Calculated properties

tetragonal WRhCo2 (space group P4/mmm, #123) by r2SCAN → magnetic moment per atom 0.25 μ_B/atom
cubic titanium dichloride (TiCl2) (space group Fm-3m, #225) by rSCAN → magnetic moment per atom 0.67 μ_B/atom
tetragonal MgCuO2 (space group P-4m2, #115) by LDA → magnetic moment per atom 0.23 μ_B/atom
hexagonal cobalt(II) telluride (CoTe) (space group P6_3/mmc, #194), in the unit cell of RhTe by PBE → magnetic moment per atom 0.57 μ_B/atom
hexagonal vanadium monoselenide (VSe) (space group P6_3/mmc, #194) by PBEsol (remark: not the ground state) → magnetic moment per atom 1.01 μ_B/atom
HfNi2Al (space group Fm-3m), on the lattice of HfPd2Al by LDA → magnetic moment per atom 0.00 μ_B/atom
cubic VWSi (space group F-43m, #216) by PBEsol → magnetic moment per atom 0.32 μ_B/atom
cubic LuNi2Sn (space group Fm-3m, #225), in the unit cell of LiNi2Sn by WC → magnetic moment per atom 0.00 μ_B/atom
tetragonal TiIn2 (space group P4/mmm, #123) by LDA → magnetic moment per atom 0.09 μ_B/atom
PdTi (space group P4/mmm), on the lattice of PdCd by PBEsol (remark: doubtful) → magnetic moment per atom 0.00 μ_B/atom
cubic TiWCuNi (space group F-43m, #216) by PBEsol → magnetic moment per atom 0.11 μ_B/atom
cubic CoAuAl2 (space group Fm-3m, #225), in the unit cell of CoCuAl2 by r2SCAN → magnetic moment per atom 0.24 μ_B/atom
tetragonal NiAg (space group I4_1/amd, #141) by PBEsol → magnetic moment per atom 0.12 μ_B/atom
tetragonal TiRuAl (space group I4mm, #107) by PBE → magnetic moment per atom 0.26 μ_B/atom
antiperovskite Ni3InN, in the unit cell of Ni3CdN by PBE+rVV10L → magnetic moment per atom 0.00 μ_B/atom
Ag2CuRu (space group P3m1), on the lattice of Ag2CuAl by PBEsol (remark: doubtful) → magnetic moment per atom 0.14 μ_B/atom
cubic titanium difluoride (TiF2) (space group Fm-3m, #225) by HSE06 → magnetic moment per atom 0.67 μ_B/atom
tetragonal TiAgMoAl5 (space group P4/mmm, #123) by PBE → magnetic moment per atom 0.08 μ_B/atom
tetragonal NiPd (space group I4_1/amd, #141) by PBEsol → magnetic moment per atom 0.52 μ_B/atom
tetragonal PtRhCu2 (space group I-4m2, #119), in the unit cell of PtAgCu2 by LDA → magnetic moment per atom 0.00 μ_B/atom
RuRhAgCu (space group F-43m) by PBE → magnetic moment per atom 0.31 μ_B/atom
hexagonal Ti2Mg (space group P6_3/mmc, #194) by PBEsol → magnetic moment per atom 0.25 μ_B/atom
half-Heusler ZrCoSb (space group F-43m, #216), in the unit cell of ZrCoBi by PBEsol → magnetic moment per atom 0.00 μ_B/atom
tetragonal RhCuAg2 (space group P4/mmm, #123) by PBEsol → magnetic moment per atom 0.10 μ_B/atom
VH2 (space group Fm-3m), on the lattice of NbH2 by PBE → magnetic moment per atom 0.52 μ_B/atom
tetragonal NbCo2Al (space group P4/mmm, #123), in the unit cell of NbRu2Al by PBEsol → magnetic moment per atom 0.52 μ_B/atom [lab value: unstrained NbCo2Al (Fm-3m): saturation moment per atom = 0.3375 μB]
tetragonal cobalt aluminide (CoAl) (space group P4/mmm, #123), in the unit cell of TaAl by PBEsol → magnetic moment per atom 0.45 μ_B/atom
cubic NiAg2Al (space group F-43m, #216), in the unit cell of NiCu2Al by PBEsol → magnetic moment per atom 0.00 μ_B/atom
cubic titanium nickel tin (TiNiSn) (space group F-43m, #216), in the unit cell of HfNiSn by PBE → magnetic moment per atom 0.00 μ_B/atom
cubic perovskite potassium vanadium trifluoride by r2SCAN (remark: not the ground state) → magnetic moment per atom 0.60 μ_B/atom
cubic Laves phase CaNi2, in the unit cell of YNi2 by PBE → magnetic moment per atom 0.00 μ_B/atom
cubic NiCu3 (space group Pm-3m, #221), in the unit cell of PtCu3 by r2SCAN → magnetic moment per atom 0.00 μ_B/atom